First-principles data

* LiYI4 [P2/m]: PET-OMat-S+D3(BJ) (machine-learned potential) volume 36 Å3/atom
* Fr2Rb3KH6 [Cm]: r2SCAN+rVV10 volume 28 Å3/atom
* zircon-type LuVO4 [I41/amd], at 6 GPa: rev-vdW-DF2 volume 12 Å3/atom [experiment: LuVO4 (I41/amd) at ambient pressure: volume 12.80 Å³/atom (298 K, diffraction)]
* BaSrCl2Br2 [P4mm]: PET-OMAD-S (machine-learned potential) volume 32 Å3/atom